Within PET-OMAD-S (machine-learned potential), Cd8Te6SeS [F-43m, cubic] is found to have a volume of 32.2 Å³/atom.
When NiAl (Pm-3m) is measured, the volume is 11.96 Å³/atom (diffraction). B2 nickel monoaluminide was studied in PET-OMat-S (machine-learned potential), where its volume equals 12.0 Å³/atom.
As measured, ZnIn2Se4 (I-4) has a volume of 26.60 Å³/atom (diffraction). defect stannite zinc indium selenide [I-42m, tetragonal] was studied in PET-OMat-S (machine-learned potential), where its volume equals 28.5 Å³/atom.
Within PET-OMat-S (machine-learned potential), MgNiO2 [R-3m, rhombohedral] is found to have a volume of 9.5 Å³/atom.
In2ScAlO6 [Cm, monoclinic] was studied in PW91, where its volume equals 12.3 Å³/atom.
Within DFT (r2SCAN), YIn3N4 [Pm-3m] is found to have a volume of 13.2 Å³/atom.
NaLiTaNbO6 [R3, rhombohedral] was studied in DFT-PBE, where its volume equals 12.5 Å³/atom.
In the lab, CsSnI3 (Pnma) shows a volume of 43.59 Å³/atom (300 K, diffraction). Within BLYP+D3, CsSnI3 [R-3m] is found to have a volume of 49.2 Å³/atom.
When NaBaP (P-62m) is measured, the volume is 28.37 Å³/atom (diffraction). NaBaP [P-62m, hexagonal] was studied in MACE-MPA-0 (machine-learned potential), where its volume equals 28.6 Å³/atom.
Experiment gives TiB2 (P6/mmm) a volume of 8.59 Å³/atom (diffraction). Within DFT-PBE, AlB2-type titanium diboride [P6/mmm, hexagonal] is found to have a volume of 8.6 Å³/atom.
Measurements on Bi (R-3m) find a volume of 35.38 Å³/atom (diffraction). bismuth-I was studied in DFT-PBEsol, where its volume equals 34.4 Å³/atom.
MgAl4 [P-1] was studied in DFT-PBEsol, where its volume equals 17.3 Å³/atom.